DFT results

rutile-type ZrO2 by GW (G₀W₀@PBEsol) → calculated minimum direct energy gap 5.293 eV; vs expt.: ZrO2 (monoclinic, P21/c): smallest direct gap = 5.3 eV (electron energy loss spectroscopy)
Pb2SBr2 [#166] by GW (G₀W₀@HSE06) → calculated minimum direct energy gap 2.465 eV
C6H4S4 [#14], under an applied pressure of 3 GPa by mTASK → calculated minimum direct energy gap 1.677 eV
C18Br2F10N2S2 [P21/c], at 4 GPa by HSE06+D3 → calculated minimum direct energy gap 2.756 eV
C8H8N18O8 [#2], biaxially strained by -1% in the (001) plane by PBE0 → calculated minimum direct energy gap 3.730 eV
MgZnSSe [#160], biaxially strained by +2% in the (10-10) plane by HSE06@PBE → calculated minimum direct energy gap 2.740 eV
Cd7HgS7Se [#160], +2% uniaxial deformation along [0001], cell otherwise fixed by HSE06 → calculated minimum direct energy gap 1.027 eV
Pb2TiO4 [#139] by HSE06 → calculated minimum direct energy gap 2.695 eV, hole effective mass (harmonic mean over directions) 0.408 m_0